First-principles data

MACE-MPA-0 (machine-learned potential) gives SrAl2ZrO6 [R32] (remark: without LO-TO splitting) a top optical phonon of 766 cm-1.
PET-OMat-S (machine-learned potential) predicts that the Gd-Hg-Pb compound GdHgPb [P63/mmc] has a bulk modulus of 48 GPa.
HSE06+D3(BJ) predicts that the strontium titanium tin oxide Sr2TiSnO6 [Fm-3m] (at the lattice parameters of Sr2ZrSnO6) has a calculated smallest direct gap of 4.303 eV.
revPBE predicts that a two-dimensional crystal of WSSe has an ionization energy of 5.27 eV.
MACE-MPA-0 (machine-learned potential) gives the ruthenium palladium nickel germanide RuPdNi2Ge4 [Pm] (+1.5% equibiaxial strain in (100)) a volume of 15.1 Å³/atom.
HSE06 predicts that SnSi2Ge3 [Imm2] has a calculated smallest direct gap of 1.214 eV.
r2SCAN+D4 predicts that α-Ga2O3 [R-3c] has a volume of 9.6 Å³/atom. When Ga2O3 (C2/m) is measured, the volume is 10.44 Å³/atom (273 K, diffraction).
PBEsol gives Ga2AlSb3 [P3m1] a bulk modulus of 53 GPa.
PBEsol gives the Mn-Fe-Co compound Mn2FeCo [Pmm2] (+1% [001] uniaxial strain) (remark: doubtful) a volume of 10.1 Å³/atom.
PET-OMat-S+D3(BJ) (machine-learned potential) gives ordered Ga0.5Al0.5As0.5P0.5 [Pmm2] a volume of 21.5 Å³/atom.
PBEsol gives the cesium gold sulfide Cs4Au6S5 [P31m] (-0.5% [11-20] uniaxial strain) a lattice constant a of 10.22 Å, a lattice constant c of 5.330 Å, a density of 6.482 g/cm³, a mean distance to the nearest neighbour of 2.620 Å, a shortest distance from Cs to its first shell of neighbours of 3.482 Å and a longest distance from Cs to its first shell of neighbours of 4.438 Å. When unstrained Cs4Au6S5 (P31m) is measured, a = 10.243, c = 5.29 Å (diffraction).
rigid-ion Morse (force field) gives SnO2 [Fd-3m] a shear modulus (Hill average) of 14.17 GPa, a Young's modulus (Hill average) of 40.03 GPa, an elastic constant C11 of 85.95 GPa, an elastic constant C12 of 71.71 GPa and an elastic constant C44 of 22.39 GPa. In experiments on SnO2 (P42/mnm), the shear modulus is 101.7 GPa and the Young's modulus is 236 GPa (298 K).
r2SCAN gives cubic SrTiO3 [Pm-3m] (+2% equibiaxial strain in (001), other strain components zero) a calculated band gap of 2.21 eV. In experiments on unstrained SrTiO3 (Pm-3m), the band gap is 3.1 eV (powder, diffuse reflectance).
SevenNet-0 (machine-learned potential) predicts that the titanium iron oxide TiFe3O6 [R3] (+2% equibiaxial strain in (0001), other strain components zero) has an energy relative to the unstrained cell of 9.233 meV/atom and a mean in-plane stress, positive in tension of 6.902 GPa.
PBEsol gives Zn2NbAsO7 [C2/m] an energy of formation of -1.81 eV/atom.
HSE06 predicts that ordered In0.5Al0.5P [P-4m2] has a calculated band gap of 2.31 eV. As measured, In0.5Al0.5P (alloy, F-43m) has a smallest direct gap of 2.61 eV (film, 6e+17 carriers per cm³, p-type cladding layer in laser structure, photoreflectance).